crystal & symmetry & system & theory & remark & result & measured \\
\hline
V$_{2}$RhC & R$\bar{3}$m & - & PET-OMat-S (machine-learned potential) & without LO-TO splitting & highest zone-center phonon 714 cm⁻¹ & - \\
LT-ZrMo$_{2}$O$_{8}$ & - & +1.6% biaxial strain in the (001) plane, other dimensions held & LDA & - & theoretical band gap 3.2 eV & - \\
B1 CaO & - & +0.8% uniaxial strain along [110] & rev-vdW-DF2 & - & volume 14 Å³ per atom & unstrained CaO (Fm-3m): volume = 13.91 Å³/atom (diffraction) \\
In$_{3}$Al$_{2}$P$_{2}$Sb$_{3}$ & R3m & - & PET-MAD-S 1.6 (machine-learned potential) & - & shear modulus (Hill average) 25.13 GPa; Young's modulus (Hill average) 65.27 GPa; elastic constant C11 86.32 GPa; elastic constant C12 35.14 GPa; elastic constant C13 33.97 GPa; elastic constant C33 109.9 GPa & - \\
Zr4ZnSnC2 & P-6m2 & - & PBEsol & - & bulk modulus 128 GPa & - \\
Mn$_{3}$Al & Fm$\bar{3}$m & - & r²SCAN+rVV10 & not the ground state & density of states within about 0.2 eV of the Fermi level 0.829 states/eV per atom; mean Fermi velocity 3.761 10⁵ m/s; spin polarisation near the Fermi level -53.36 %; largest spin moment on one atom 3.843 μB & - \\
As4Se5 & P21/m & on the lattice of As4S5 & HSE06+D3(BJ) & - & theoretical smallest direct gap 1.803 eV & - \\
MgZn$_{5}$S$_{5}$Se & P3m1 & - & PBEsol+D3 & - & electron effective mass 0.16 electron masses & - \\
CdHgZn$_{2}$Se$_{4}$ & P3m1 & on the lattice of CdHgZn2S4 & LDA & - & theoretical band gap 0.2 eV & - \\
BaCaOS & P6$_{3}$mc & - & r2SCAN & without LO-TO splitting & highest zone-center phonon 547 cm⁻¹ & - \\
Sr$_{2}$CAs$_{2}$ClBr & Cm & - & LDA & - & volume 27 Å³ per atom & - \\
Ag$_{4}$SiGeTe$_{6}$ & Cm & - & vdW-DF-cx & doubtful: it includes the strain energy of another functional's geometry & energy of mixing from Ag2GeTe3 and Ag2SiTe3 in the Imm2 structure -1.484 meV/atom & - \\